Calculated properties

At the r²SCAN+rVV10 level, AuCuI2 (C2/m) shows a heat of formation of -0.06 eV/atom.
At the PBEsol level, CCdHf3 (Pm-3m) shows a phonon-limited resistivity along the most conductive direction at room temperature of 27.27 μΩ-cm, a ratio of the largest to the smallest principal resistivity of 1.00 and an electrical resistivity of a square nanowire 8 nm wide at room temperature of 42.3 μΩ-cm.
According to PBEsol, with HSE06's band energies, hexagonal La2O3 (P-3m1) (carriers: both) has an acoustic phonon contribution to electron resistivity (to the nearest 5%) of 0.0 %, a HSE06 electron DOS effective mass of 1.90 m0, a μh (best axis, full matrix elements) of 6 cm²/(V s), a hole mobility perpendicular to the c axis in a tetragonal, trigonal or hexagonal crystal of 2 cm²/(V s), a mobility of holes in the c direction for tetragonal, trigonal or hexagonal symmetry of 6 cm²/(V s) and a weighted hole mobility μ(m*_DOS/me)^(3/2) of 91 cm²/(V s).
According to r2SCAN, BaO6Sb2 (P-31m) has an ε_inf of 3.25.
According to rev-vdW-DF2, AlPS4 (I222) has a mean atomic volume of 24.3 Å3/atom. In experiments on AlPS4 (P222), the volume is 23.99 Å³/atom (diffraction).
At the HSE06 level, BiF5 (I4/m) shows a calculated Eg of 4.11 eV.
At the DD-RSH-CAM level, C6H4O4N4 (P-1) shows a calculated Eg of 3.96 eV.
According to PBEsol, MgS8Sc6 (Fm-3m) has a density ρ of 3.38 g/cm^3 and a D(EF) of 0.29 per eV per atom.
At the r²SCAN+rVV10 level, KP2Pt2Sr (P-3m1) shows a mean atomic volume of 22.7 Å3/atom.
At the self-consistent phonons (a learned potential corrected by r²SCAN, on DFT's structure as the potential relaxed it when warm) level, Ba2OF2 (P-3m1) (temperature: 300) shows a minimum static SCPH frequency in the supercell at room temperature with a machine-learned potential corrected to r2SCAN of 26 cm-1, a static frequency of the softest cell-doubling mode at room temperature (SCPH, r2SCAN-corrected potential) of 48 cm-1, a static frequency of the lowest-lying zone-centre optic mode at room temperature by SCPH with an interatomic potential corrected to the r2SCAN level of 67 cm-1, a SCPH anharmonicity parameter σ at room temperature with an interatomic potential corrected to the r2SCAN level of 0.29, a SCPH volume V at room temperature with an interatomic potential corrected to the r2SCAN level of 20.61 Å3/atom and a SCPH lattice vibrational free energy at room temperature (r2SCAN-corrected machine-learned force field) of -21.3 meV/atom.
At the r2SCAN level, Er2Hg6Na (P6/mmm) shows a density ρ of 12.43 g/cm^3, an E_compound − E_competing phases of 32 meV/atom and a D(EF) of 0.62 per eV per atom.
According to r2SCAN, CaGe2Li7 (R-3m) has a largest atomic magnetic moment of 0.14 Bohr magnetons, a μ0M of 0.08 T, a Fermi-level spin polarization magnitude of 33 % and a magnetic energy difference ΔE = E_other − EFM (lowest-energy other order) of 38 meV per magnetic atom.